Relaxed structures from a DFT study of Pd on Mg's site in MgAl2O4 (Fd-3m)

They can include metastable forms and reference structures, such as a clean host or a free molecule. Learned potentials proposed many of the starting structures, and made any amorphous part.

A periodic cell (Al52Mg25O104Pd, charge +3, atomic moments summing to 0.9 μB), relaxed in r2SCAN:
182
Lattice="12.1271 4.0424 0 4.0424 0 12.1271 0 -12.1271 4.0424" pbc="T T T"
Mg 9.107 1.012 0.999
O 10.017 -2.155 1.924
O 1.906 -2.127 1.906
O 4.178 0.106 1.917
O 12.241 0.09 1.906
Al 2.03 -4.069 2.029
Al 8.1 -2.03 2.031
Al 6.111 -0.015 2.031
Al 12.14 1.944 2.003
O 3.925 -4.157 2.133
O 6.189 -1.913 2.131
O 8.009 -0.113 2.132
O 10.253 2.171 2.107
Mg 7.046 -5.046 3.024
Mg 3.044 -1.016 3.042
Mg 11.116 -1.016 3.031
O 6.158 -8.204 3.936
O 3.921 -5.959 3.938
O 11.941 -6.029 3.894
O 10.241 -4.182 3.947
O 2.125 -4.146 3.93
O 7.993 -1.911 3.934
O 6.197 -0.106 3.929
O 12.043 2.175 3.89
Al 8.051 -8.09 4.032
Al 9.999 -6.072 4.034
Al 2.03 -6.044 4.041
Al 4.047 -4.038 4.046
Al 12.123 -3.966 4.047
Al 6.073 -2.023 4.046
Al 8.107 0.001 4.036
Al 10.117 2.03 4.038
O 9.978 -7.969 4.149
O 4.158 -2.128 4.15
O 10.027 0.132 4.14
O 8.226 1.927 4.135
O 4.156 -10.228 4.171
O 1.897 -8.019 4.172
O 8.156 -6.17 4.156
O 5.952 -3.93 4.156
O 12.242 -2.123 4.163
O 1.907 0.115 4.157
Pd 1.016 -11.032 5.049
Mg 5.052 -7.07 5.051
Mg 9.093 -3.035 5.061
Mg 5.068 0.993 5.055
Mg 13.143 1.02 5.054
O 9.991 -6.171 5.941
O 12.249 -3.97 5.948
O 8.219 0.125 5.937
O 10.021 1.933 5.936
O 5.993 -10.223 5.953
Al 10.02 -8.067 6.042
O 8.169 -7.964 5.952
O 1.908 -6.163 5.956
O 4.15 -3.927 5.952
O 5.957 -2.125 5.951
Al 4.151 -10.121 6.076
O 12.024 -8.162 6.126
Al 2.027 -8.007 6.07
Al 8.051 -6.047 6.077
Al 6.056 -4.032 6.067
Al 4.046 -2.025 6.058
Al 12.119 -1.996 6.079
Al 10.12 0.011 6.062
Al 14.151 4.03 6.092
O 2.208 -10.071 6.217
O 3.91 -8.226 6.163
O 6.158 -5.948 6.182
O 7.972 -4.147 6.183
O 2.129 -1.906 6.176
O 10.22 -1.912 6.171
O 3.928 -0.11 6.165
O 12.022 -0.099 6.174
Mg 7.09 -1.004 7.044
Mg 7.08 -9.092 7.086
Mg 3.036 -5.032 7.078
Mg 11.087 -5.038 7.1
O 2.118 -8.23 7.949
O 10.255 -8.166 7.932
O 3.93 -10.006 7.971
O 7.972 -5.95 7.98
O 6.166 -4.146 7.984
O 3.936 -1.908 7.973
O 12.014 -1.916 7.973
O 10.216 -0.105 7.973
Al 4.051 -8.083 8.09
Al 6.055 -6.06 8.085
Al 8.067 -4.032 8.096
Al 10.099 -2.005 8.092
Al 4.041 -0.014 8.058
Al 12.132 0.006 8.093
Al 14.149 2.013 8.091
Al 2.032 -10.117 8.182
Al 12.142 -8.067 8.165
O 5.943 -7.98 8.181
O 4.136 -6.187 8.183
O 12.249 -6.174 8.187
O 9.976 -3.913 8.213
O 8.179 -2.107 8.214
O 5.961 0.113 8.169
O 14.04 0.108 8.199
O 12.241 1.911 8.2
Mg 9.097 -7.066 9.095
Mg 5.045 -3.026 9.1
Mg 13.135 -3.031 9.096
Mg 9.099 1.015 9.096
O 4.144 -7.988 9.98
O 12.233 -7.967 10.019
O 5.942 -6.186 9.986
O 14.031 -6.176 10.025
O 8.174 -3.912 10.015
O 9.98 -2.111 10.015
Al 6.053 0.013 10.024
O 4.159 0.111 9.991
O 12.243 0.106 9.999
O 14.043 1.906 10
Al 8.1 -10.095 10.096
Al 6.066 -8.089 10.096
Al 4.036 -6.073 10.102
Al 12.112 -6.049 10.134
Al 10.098 -4.032 10.122
Al 8.084 -2.015 10.113
Al 14.15 -0.006 10.106
Al 12.133 2.017 10.103
O 6.186 -9.997 10.194
O 7.98 -8.194 10.205
O 10.212 -5.945 10.214
O 3.939 -4.16 10.218
O 12.016 -4.147 10.219
O 14.26 -1.922 10.217
O 10.216 2.125 10.221
O 6.154 -1.872 10.257
O 7.941 -0.086 10.258
Mg 3.034 -9.088 11.117
Mg 11.116 -9.096 11.142
Mg 7.07 -5.079 11.108
Mg 11.149 -1.023 11.122
Mg 15.148 3.027 11.109
O 7.98 -10 12.011
O 6.172 -8.205 12.008
O 14.264 -8.195 12.028
O 3.936 -5.978 12.018
O 12.009 -5.948 12.028
O 10.21 -4.144 12.023
O 7.944 -1.88 12.042
O 14.268 -0.12 12.024
O 12.028 2.136 12.018
Al 6.08 -10.101 12.093
Al 8.089 -8.083 12.12
Al 10.095 -6.061 12.133
Al 4.037 -4.078 12.115
Al 12.124 -4.045 12.136
Al 6.056 -2.103 12.142
Al 14.156 -2.033 12.128
O 6.173 -0.087 12.063
Al 10.135 2.022 12.117
O 4.161 -10.221 12.209
O 9.993 -7.971 12.238
O 8.188 -6.177 12.237
O 5.953 -3.958 12.241
O 4.16 -2.13 12.239
Al 8.177 0.006 12.151
O 10.031 0.107 12.242
O 14.048 -3.948 12.252
O 12.254 -2.144 12.252
Mg 5.062 -7.089 13.137
Mg 13.121 -7.086 13.132
Mg 9.095 -3.033 13.154
O 5.942 -10.224 14.048
O 8.191 -7.979 14.032
O 9.987 -6.177 14.04
Al 4.034 -10.12 14.054
Al 10.1 -8.087 14.143
Al 8.086 -6.071 14.146
Al 14.142 -4.048 14.143
O 12.248 -3.945 14.054
O 3.948 -8.232 14.292
O 12.01 -8.195 14.263
O 6.167 -5.971 14.271
O 14.264 -5.965 14.264
Mg 7.096 -9.095 15.148

A periodic cell (Al24Mg11O48Pd, atomic moments summing to 1.9 μB), relaxed in r2SCAN:
84
Lattice="-8.0847 -4.0424 4.0424 -4.0424 4.0424 8.0847 -4.0424 8.0847 -4.0424" pbc="T T T"
Al -4.055 6.018 -1.985
Al -6.075 8.067 -1.991
O -5.974 6.152 -1.886
O -9.956 3.902 -0.157
O -4.175 6.125 -0.053
O -5.974 7.957 -0.074
Al -2.023 2.042 -0.019
Al -8.071 4.041 0.001
Al -6.072 6.05 0.021
O -3.92 1.908 0.118
O -6.176 4.138 0.121
O -7.979 5.947 0.121
Mg -7.053 1.037 0.988
Pd -11.21 5.051 1.014
Mg -7.081 9.098 1.021
O -3.929 0.107 1.92
O -10.231 1.911 1.911
O -2.105 1.904 1.908
O -7.973 4.148 1.916
O -6.178 5.944 1.93
Al -4.03 2.02 2.028
Al -6.06 4.037 2.027
Al -8.073 6.06 2.03
O -8.208 -0.056 2.074
O -5.941 2.136 2.13
O -4.145 3.924 2.135
O -8.197 7.981 2.137
O -9.958 6.214 2.176
O -12.275 3.813 2.268
Mg -5.067 -1.021 3.047
Mg -9.123 3.05 3.017
Mg -5.063 7.077 3.035
O -8.218 -1.785 3.804
O -10.005 -0.088 3.917
O -4.142 2.134 3.934
O -5.945 3.937 3.932
O -8.196 6.179 3.943
O -10.001 7.98 3.936
Al -8.087 0.059 4.002
Al -6.054 2.034 4.038
Al -4.034 4.043 4.036
Al -8.096 8.089 4.043
O -6.171 0.135 4.144
O -7.973 1.944 4.144
Al -12.135 4.01 4.103
Al -10.108 6.062 4.068
O -6.19 8.198 4.14
O -10.216 4.149 4.178
O -12.017 5.94 4.16
O -7.987 10.004 4.165
Mg -7.073 5.052 5.046
Mg -11.101 0.999 5.079
Mg -11.117 9.096 5.054
O -7.972 0.122 5.935
O -3.925 4.17 5.944
O -6.167 1.927 5.951
O -12.012 4.153 5.981
O -10.217 5.955 5.967
Al -6.068 8.095 6.049
O -7.985 8.182 5.955
Al -6.064 0.024 6.059
Al -8.077 2.035 6.061
Al -10.093 4.046 6.076
Al -12.131 6.068 6.067
O -5.963 6.189 6.147
O -9.983 2.137 6.175
O -8.179 3.943 6.182
O -14.041 6.174 6.168
O -12.231 7.974 6.164
Mg -9.072 -1.011 7.069
Mg -5.039 3.047 7.073
Mg -9.092 7.069 7.086
O -8.177 2.136 7.972
O -9.978 3.94 7.977
O -12.241 6.174 7.969
Al -10.088 2.029 8.076
Al -8.068 4.042 8.09
Al -14.159 6.051 8.085
O -10.205 0.113 8.179
O -12.006 1.915 8.17
O -6.146 4.163 8.209
O -10.208 1.922 9.972
Al -10.1 0.007 10.08
Al -12.126 2.059 10.051

A periodic cell (Al24Mg11O48Pd, charge +3, net moment 1 μB), relaxed in HSE06:
84
Lattice="-8.0847 -4.0424 4.0424 -4.0424 4.0424 8.0847 -4.0424 8.0847 -4.0424" pbc="T T T"
Al -4.018 5.962 -2.04
O -5.898 6.208 -1.942
O -4.107 6.23 -0.168
O -5.893 8.007 -0.163
Al -2.136 1.987 -0.012
O -10.054 3.994 -0.016
Al -7.978 4.071 0.019
Al -6.023 6.084 -0.023
O -3.969 1.885 0.114
O -6.127 4.18 0.091
O -7.947 5.97 0.107
Mg -7.086 1.003 1.02
Pd -11.117 5.164 1.004
Mg -7.066 9.097 1.003
O -3.961 0.097 1.907
O -10.21 1.88 1.913
O -2.133 1.887 1.886
O -7.938 4.17 1.9
O -6.117 5.969 1.879
Al -2.116 0.006 1.99
Al -4.067 2.01 2.02
O -12.166 3.994 2.04
Al -6.024 4.035 2.015
Al -7.962 6.058 2.019
O -5.965 2.128 2.126
O -4.138 3.914 2.106
O -8.214 7.94 2.114
O -8.184 -0.165 2.158
O -9.937 6.062 2.164
Mg -5.065 -1.016 3.016
Mg -9.094 3.059 3.026
Mg -5.029 7.055 3.035
O -8.255 -2.045 3.888
O -9.969 -0.163 3.939
O -4.156 2.112 3.922
O -5.941 3.94 3.914
O -8.205 6.155 3.917
O -10.008 7.937 3.905
Al -8.093 0.096 4.032
Al -6.06 2.043 4.025
Al -4.043 4.017 4.006
Al -8.085 8.047 4.036
O -7.976 1.934 4.148
Al -12.107 4.071 4.143
O -6.199 0.073 4.167
O -10.226 4.171 4.174
O -12.015 5.968 4.168
Al -10.101 6.058 4.156
O -6.169 8.145 4.155
O -7.967 9.965 4.153
Mg -11.107 1.005 5.035
Mg -7.075 5.023 5.049
Mg -11.121 9.095 5.053
O -7.957 0.072 5.924
O -6.182 1.932 5.941
O -3.928 4.136 5.932
O -12.033 4.181 5.993
O -10.243 5.967 6.002
O -7.968 8.145 5.951
Al -6.061 0.097 6.061
Al -8.098 2.042 6.063
Al -10.109 4.034 6.095
Al -12.143 6.085 6.099
Al -6.055 8.037 6.069
O -9.999 2.128 6.157
O -8.214 3.939 6.179
O -5.942 6.141 6.182
O -14.062 6.211 6.227
O -12.284 8.006 6.23
Mg -9.111 -1.016 7.056
Mg -5.053 3.032 7.072
Mg -9.089 7.055 7.091
O -8.204 2.111 7.967
O -10.021 3.913 7.983
O -12.285 6.228 8.015
Al -10.105 2.01 8.056
Al -8.121 4.017 8.08
Al -14.158 5.961 8.107
O -10.216 0.098 8.165
O -12.008 1.884 8.16
O -6.201 4.135 8.191
Al -10.129 0.006 10.007
O -10.238 1.885 9.999
Al -12.136 1.987 9.994

A periodic cell (Al24Mg11O48Pd, charge +2, net moment 2 μB), relaxed in HSE06 with forces of up to 0.10 eV/Å left:
84
Lattice="-8.0847 -4.0424 4.0424 -4.0424 4.0424 8.0847 -4.0424 8.0847 -4.0424" pbc="T T T"
Al -4.028 6.015 -2.029
O -5.918 6.202 -1.929
O -9.99 4 -0.112
O -4.124 6.21 -0.143
O -5.93 7.993 -0.126
Al -2.114 1.995 -0.011
Al -8.016 4.066 0.002
Al -6.037 6.082 -0.011
O -3.962 1.896 0.109
O -6.146 4.174 0.099
O -7.954 5.967 0.113
Mg -7.081 1.005 1.011
Pd -11.116 5.166 1.007
Mg -7.073 9.1 1.013
O -3.949 0.103 1.908
O -10.213 1.908 1.909
O -2.136 1.903 1.892
O -7.95 4.162 1.903
O -6.133 5.96 1.895
Al -2.083 0.011 2.012
Al -4.06 2.013 2.019
Al -6.038 4.034 2.016
Al -7.987 6.054 2.024
O -5.962 2.124 2.13
O -4.145 3.917 2.113
O -12.234 4.002 2.132
O -8.214 7.948 2.122
O -8.188 -0.148 2.152
O -9.94 6.073 2.184
Mg -5.054 -1.018 3.018
Mg -9.092 3.054 3.031
Mg -5.04 7.072 3.031
O -8.249 -2.026 3.874
O -9.971 -0.148 3.934
O -4.158 2.117 3.925
O -5.945 3.932 3.919
O -8.196 6.166 3.926
O -10 7.948 3.909
Al -8.088 0.071 4.034
Al -6.061 2.033 4.031
Al -4.041 4.024 4.015
Al -8.082 8.066 4.041
O -7.974 1.922 4.148
Al -12.12 4.066 4.106
Al -10.098 6.055 4.136
O -6.19 0.073 4.163
O -10.219 4.162 4.172
O -12.01 5.967 4.169
O -6.171 8.178 4.154
O -7.968 9.993 4.155
Mg -11.112 1.006 5.041
Mg -7.073 5.031 5.05
Mg -11.11 9.1 5.05
O -7.96 0.073 5.932
O -6.177 1.92 5.946
O -3.929 4.142 5.931
O -12.023 4.174 5.977
O -10.227 5.96 5.99
O -7.969 8.178 5.951
Al -6.06 0.07 6.063
Al -8.092 2.033 6.062
Al -10.107 4.035 6.084
Al -12.133 6.081 6.086
Al -6.06 8.061 6.062
O -9.992 2.125 6.161
O -8.204 3.932 6.177
O -14.05 6.201 6.204
O -5.948 6.157 6.174
O -12.248 7.992 6.192
Mg -9.105 -1.018 7.069
Mg -5.053 3.039 7.069
Mg -9.092 7.072 7.083
O -8.198 2.117 7.964
O -10.009 3.916 7.978
O -12.265 6.209 7.999
Al -10.104 2.012 8.063
Al -8.107 4.025 8.082
Al -14.152 6.016 8.094
O -10.215 0.103 8.174
O -12.013 1.896 8.161
O -6.191 4.142 8.193
Al -10.11 0.011 10.04
O -10.23 1.903 9.987
Al -12.134 1.995 10.009

A periodic cell (Al24Mg11O48Pd, charge +1, net moment 3 μB), relaxed in HSE06:
84
Lattice="-8.0847 -4.0424 4.0424 -4.0424 4.0424 8.0847 -4.0424 8.0847 -4.0424" pbc="T T T"
Al -4.043 6.013 -2.021
O -5.948 6.172 -1.913
O -9.964 3.901 -0.142
O -4.148 6.175 -0.117
O -5.948 7.972 -0.115
Al -2.065 2.02 -0.005
Al -8.036 4.039 -0.005
Al -6.056 6.063 -0.004
O -3.941 1.904 0.112
O -6.159 4.154 0.107
O -7.973 5.95 0.109
Mg -7.07 1.009 1.009
Pd -11.116 5.049 1.006
Mg -7.075 9.096 1.005
O -3.944 0.108 1.909
O -10.218 1.908 1.904
O -2.129 1.902 1.904
O -7.974 4.159 1.902
O -6.159 5.952 1.904
Al -2.068 -0.005 2.022
Al -4.049 2.022 2.023
Al -6.054 4.038 2.021
Al -8.037 6.065 2.019
O -8.194 -0.115 2.13
O -5.955 2.133 2.13
O -4.148 3.928 2.125
O -8.196 7.971 2.129
O -12.265 3.901 2.158
O -9.968 6.203 2.155
Mg -5.059 -1.012 3.03
Mg -9.095 3.036 3.027
Mg -5.045 7.067 3.029
O -8.221 -1.883 3.902
O -9.992 -0.115 3.929
O -4.152 2.13 3.929
O -5.949 3.937 3.927
O -8.198 6.171 3.924
O -9.994 7.971 3.927
Al -8.087 0.048 4.036
Al -6.06 2.032 4.036
Al -4.042 4.036 4.03
Al -8.085 8.076 4.038
Al -12.128 4.039 4.086
O -10.22 4.159 4.148
O -12.013 5.95 4.149
Al -10.103 6.065 4.085
O -6.178 0.112 4.154
O -7.972 1.925 4.15
O -6.173 8.176 4.151
O -7.969 9.993 4.154
Mg -7.073 5.049 5.049
Mg -11.117 9.096 5.048
Mg -11.113 1.009 5.053
O -7.968 0.112 5.944
O -6.174 1.925 5.949
O -7.971 8.176 5.95
O -12.015 4.154 5.963
O -3.924 4.154 5.951
O -10.219 5.952 5.964
Al -6.06 0.049 6.062
Al -8.087 2.032 6.063
Al -10.101 4.038 6.069
Al -12.127 6.064 6.066
Al -6.059 8.075 6.063
O -9.993 2.133 6.167
O -8.196 3.937 6.174
O -14.036 6.173 6.174
O -5.948 6.168 6.174
O -12.237 7.972 6.174
Mg -9.092 -1.012 7.064
Mg -5.05 3.035 7.072
Mg -9.093 7.067 7.077
O -8.193 2.13 7.971
O -9.998 3.928 7.974
O -12.24 6.175 7.974
Al -10.1 2.022 8.073
Al -8.092 4.036 8.081
Al -14.143 6.013 8.079
O -10.213 0.108 8.178
O -12.01 1.904 8.181
O -6.171 4.154 8.199
O -10.219 1.902 9.994
Al -10.101 -0.005 10.054
Al -12.127 2.02 10.057

A periodic cell (Al24Mg11O48Pd, net moment 2 μB), relaxed in HSE06:
84
Lattice="-8.0847 -4.0424 4.0424 -4.0424 4.0424 8.0847 -4.0424 8.0847 -4.0424" pbc="T T T"
Al -4.043 6.056 -2.022
O -5.962 6.172 -1.905
O -9.95 3.899 -0.152
O -4.155 6.177 -0.105
O -5.956 7.977 -0.106
Al -2.07 2.022 -0.035
Al -8.058 4.044 0.001
Al -6.06 6.068 0.001
O -3.952 1.9 0.104
O -6.161 4.154 0.111
O -7.967 5.953 0.124
Mg -7.069 1.008 1
Pd -11.114 5.123 1.008
Mg -7.067 9.101 1.01
O -3.945 0.099 1.907
O -10.217 1.921 1.905
O -2.14 1.904 1.895
O -7.952 4.151 1.916
O -6.153 5.949 1.915
Al -2.045 -0.004 2.017
Al -4.048 2.01 2.018
Al -6.055 4.031 2.021
Al -10.083 8.094 2.038
O -8.206 -0.099 2.107
O -5.952 2.118 2.13
O -4.152 3.918 2.126
Al -8.033 6.071 2.052
O -8.168 7.994 2.145
O -12.282 3.899 2.164
O -9.872 6.205 2.243
Mg -5.056 -1.029 3.033
Mg -9.101 3.044 3.02
Mg -5.053 7.083 3.034
O -8.313 -1.89 3.816
O -10.019 -0.097 3.916
O -4.154 2.117 3.925
O -5.949 3.915 3.927
Al -8.103 0.007 4.021
Al -6.063 2.008 4.039
Al -4.043 4.026 4.031
O -8.149 6.195 3.973
O -9.978 7.991 3.952
Al -8.072 8.097 4.049
O -7.976 1.905 4.147
Al -12.124 4.045 4.06
Al -10.07 6.07 4.085
O -6.165 8.211 4.147
O -6.181 0.084 4.158
O -10.207 4.152 4.165
O -11.999 5.953 4.151
O -7.968 10.006 4.154
Mg -7.073 5.023 5.05
Mg -11.126 1.01 5.052
Mg -11.114 9.1 5.052
O -7.966 0.084 5.941
O -3.936 4.146 5.931
O -6.171 1.906 5.952
O -12.012 4.154 5.958
O -10.208 5.949 5.966
O -7.976 8.211 5.955
Al -8.085 2.007 6.059
Al -10.103 4.031 6.065
Al -12.12 6.068 6.062
O -5.995 6.191 6.128
Al -6.071 8.095 6.052
O -9.995 2.118 6.17
O -8.198 3.915 6.172
O -14.026 6.174 6.163
O -12.227 7.975 6.167
Mg -9.092 -1.029 7.065
Mg -5.042 3.043 7.081
Mg -9.089 7.083 7.067
O -8.2 2.116 7.968
O -9.999 3.917 7.97
O -12.224 6.175 7.967
Al -10.106 2.009 8.076
Al -8.094 4.026 8.079
Al -14.142 6.056 8.082
O -10.215 0.099 8.18
O -12.018 1.901 8.173
O -6.196 4.146 8.185
O -10.228 1.904 9.987
Al -10.104 -0.003 10.08
Al -12.158 2.021 10.057

A periodic cell (Al24Mg11O48Pd, charge -1, net moment 1 μB), relaxed in HSE06:
84
Lattice="-8.0847 -4.0424 4.0424 -4.0424 4.0424 8.0847 -4.0424 8.0847 -4.0424" pbc="T T T"
Al -4.06 6.007 -1.987
Al -6.067 8.053 -1.989
O -5.989 6.134 -1.883
O -9.948 3.857 -0.198
O -5.989 7.941 -0.07
Al -2.01 2.039 -0.026
Al -8.114 4.028 -0.008
Al -6.087 6.036 0.021
O -4.193 6.097 -0.034
O -3.925 1.905 0.109
O -6.195 4.125 0.118
O -7.987 5.936 0.116
Mg -7.053 1.029 0.977
Pd -11.395 5.055 1.019
Mg -7.091 9.09 1.007
O -3.937 0.094 1.92
O -10.237 1.892 1.905
O -2.129 1.898 1.904
O -7.982 4.138 1.911
O -6.199 5.933 1.928
O -8.218 -0.048 2.048
Al -4.037 2.009 2.02
Al -6.078 4.032 2.018
Al -8.115 6.054 2.025
O -5.944 2.128 2.125
O -4.153 3.916 2.128
O -8.192 7.989 2.136
O -9.951 6.242 2.2
O -12.287 3.762 2.302
Mg -9.147 3.052 2.994
Mg -5.079 7.071 3.026
Mg -5.089 -1.045 3.056
O -8.226 -1.746 3.756
O -10.018 -0.084 3.907
O -4.149 2.129 3.923
O -5.946 3.929 3.923
O -8.191 6.177 3.95
Al -8.089 0.06 3.992
Al -6.056 2.031 4.039
Al -4.027 4.034 4.024
Al -10.113 6.059 4.038
O -10 7.992 3.95
Al -8.099 8.084 4.037
O -6.174 0.144 4.137
O -7.978 1.947 4.132
Al -12.138 3.993 4.101
O -6.195 8.196 4.134
O -10.217 4.135 4.183
O -12.019 5.923 4.169
O -7.993 9.98 4.163
Mg -7.077 5.043 5.035
Mg -11.125 9.093 5.049
Mg -11.103 0.992 5.082
O -7.976 0.14 5.93
O -3.929 4.162 5.913
O -6.161 1.932 5.95
O -12.011 4.133 5.976
O -10.213 5.942 5.958
Al -14.142 8.071 6.048
Al -6.069 8.092 6.035
O -7.986 8.175 5.954
Al -6.065 0 6.063
Al -8.068 2.033 6.053
Al -10.093 4.043 6.067
O -14.036 6.144 6.139
Al -12.131 6.056 6.059
O -5.973 6.186 6.13
O -12.224 7.957 6.142
O -9.978 2.134 6.172
O -8.18 3.935 6.177
Mg -9.042 -1.049 7.039
Mg -5.014 3.06 7.09
Mg -9.103 7.069 7.078
O -8.18 2.135 7.964
O -9.976 3.93 7.968
O -12.229 6.151 7.95
Al -10.085 2.01 8.066
Al -8.072 4.037 8.089
Al -14.164 6.067 8.07
O -10.197 0.097 8.159
O -12.007 1.909 8.154
O -6.164 4.156 8.204
O -10.208 1.912 9.949
Al -12.125 2.054 10.039

A periodic cell (Al24Mg11O48Pd, charge -2), relaxed in HSE06:
84
Lattice="-8.0847 -4.0424 4.0424 -4.0424 4.0424 8.0847 -4.0424 8.0847 -4.0424" pbc="T T T"
Al -4.059 6.042 -1.983
Al -6.181 8.02 -1.951
O -6.002 6.11 -1.861
O -9.951 3.882 -0.18
O -4.173 6.13 -0.063
Al -8.132 4.05 -0.001
Al -6.103 6.042 0.027
O -6.009 7.932 -0.049
O -3.965 1.899 0.133
Al -2.005 1.917 0.119
O -6.203 4.14 0.124
O -8.004 5.951 0.126
Mg -7.036 1.059 0.971
Mg -7.116 9.116 0.996
O -7.978 4.162 1.922
O -6.197 5.956 1.926
O -8.218 0.02 2.027
O -4.078 0.056 1.972
O -2.294 1.846 2.021
O -10.234 1.906 1.954
Al -6.083 4.064 2.029
Al -8.121 6.076 2.037
Al -10.059 0 2.052
Al -4.12 1.989 2.055
O -4.177 3.943 2.104
Al -10.057 8.142 2.063
O -5.98 2.173 2.154
O -12.365 3.828 2.239
O -9.936 6.268 2.197
O -8.149 8.014 2.19
Mg -9.121 3.075 3.011
Mg -5.071 7.094 3.023
Mg -5.319 -1.124 3.159
O -7.435 -1.542 3.582
O -4.16 2.196 3.948
O -5.938 3.999 3.937
O -9.878 -0.187 3.994
Al -7.965 0.098 4.019
Al -3.995 4.056 4
Al -10.111 6.079 4.019
O -8.166 6.184 3.988
O -9.972 8.013 3.989
Al -6.025 2.127 4.116
Al -12.155 4.03 4.059
Al -8.069 8.087 4.076
O -6.031 0.321 4.24
O -7.947 1.99 4.154
O -10.233 4.158 4.152
O -12.024 5.943 4.159
O -6.172 8.189 4.184
O -7.973 9.981 4.199
Pd -7.821 -2.877 4.909
Mg -11.081 0.964 5.039
Mg -11.158 9.12 5.038
Mg -7.03 5.088 5.113
O -7.909 0.194 5.95
O -12.02 4.147 5.95
O -3.874 4.172 5.887
O -10.22 5.952 5.948
O -6.131 2.046 6.029
Al -10.105 4.052 6.038
Al -14.112 8.06 6.024
O -7.935 8.165 6.013
O -9.979 2.143 6.115
Al -8.033 2.076 6.061
O -14.033 6.138 6.149
Al -12.132 6.063 6.051
O -12.209 7.944 6.139
O -8.208 3.972 6.171
O -5.835 6.138 6.268
Mg -9.01 -1.105 6.915
Mg -9.119 7.071 7.086
Mg -4.956 3.192 7.194
O -8.204 2.13 7.921
O -10.022 3.927 7.934
Al -10.068 1.964 7.989
O -12.225 6.163 7.954
O -10.182 0.054 8.068
O -11.991 1.922 8.135
Al -8.161 4.021 8.126
Al -14.15 6.093 8.096
O -6.334 4.054 8.27
O -10.082 1.842 9.798
Al -12.01 2.062 10.028

A periodic cell (Al24Mg11O48Pd, charge +4), relaxed in HSE06 with forces of up to 0.11 eV/Å left:
84
Lattice="-8.0847 -4.0424 4.0424 -4.0424 4.0424 8.0847 -4.0424 8.0847 -4.0424" pbc="T T T"
Al -4.024 5.907 -2.033
O -5.891 6.205 -1.948
O -4.101 6.223 -0.171
O -5.894 7.999 -0.16
Al -2.143 1.992 0.015
O -10.038 3.971 -0.022
Al -7.953 4.068 0.008
Al -6.02 6.082 -0.028
O -3.962 1.891 0.128
O -6.119 4.184 0.09
O -7.948 5.968 0.093
Mg -7.078 1.011 1.034
Pd -11.141 5.041 0.98
Mg -7.078 9.098 0.995
O -3.966 0.109 1.913
O -10.213 1.858 1.91
O -2.119 1.887 1.9
O -7.959 4.183 1.884
O -6.116 5.973 1.869
Al -2.143 0.004 2.007
Al -4.067 2.025 2.031
Al -6.017 4.046 2.017
O -10.084 6.098 2.041
Al -7.952 6.057 1.991
O -5.964 2.153 2.125
O -4.132 3.927 2.105
O -12.146 3.973 2.084
O -8.244 7.922 2.094
O -8.172 -0.172 2.177
Mg -5.076 -0.996 3.028
Mg -9.1 3.065 3.023
Mg -5.02 7.042 3.03
O -4.151 2.137 3.928
O -5.934 3.972 3.912
O -8.255 6.131 3.868
O -10.029 7.922 3.879
O -8.13 -1.947 3.996
O -9.946 -0.172 3.951
Al -8.074 0.148 4.049
Al -6.057 2.079 4.024
Al -4.036 4.032 4.003
Al -8.103 8.023 4.021
O -7.975 1.975 4.149
O -6.191 0.138 4.157
Al -12.115 4.068 4.17
O -10.239 4.183 4.163
O -12.031 5.968 4.175
Al -10.133 6.057 4.172
O -6.182 8.104 4.158
O -7.968 9.946 4.156
Mg -11.089 1.011 5.046
Mg -7.075 5.045 5.048
Mg -11.128 9.098 5.045
O -7.967 0.138 5.933
O -6.184 1.967 5.939
O -7.965 8.103 5.942
Al -6.084 0.142 6.039
O -12.034 4.184 6.004
O -3.909 4.151 5.965
O -10.254 5.973 6.008
Al -8.1 2.079 6.067
Al -10.107 4.047 6.106
Al -12.151 6.081 6.102
Al -6.045 8.016 6.078
O -9.999 2.153 6.16
O -8.212 3.973 6.188
O -5.898 6.12 6.225
O -14.07 6.205 6.232
O -12.284 7.999 6.229
Mg -9.095 -0.997 7.046
Mg -5.054 3.032 7.071
Mg -9.093 7.042 7.103
O -8.196 2.136 7.973
O -10.019 3.927 7.992
O -12.295 6.223 8.021
Al -10.093 2.025 8.056
Al -8.121 4.031 8.087
Al -14.157 5.907 8.1
O -10.21 0.109 8.157
O -11.996 1.891 8.161
O -6.161 4.152 8.215
Al -10.117 0.004 9.98
O -10.223 1.888 10.006
Al -12.108 1.992 9.98
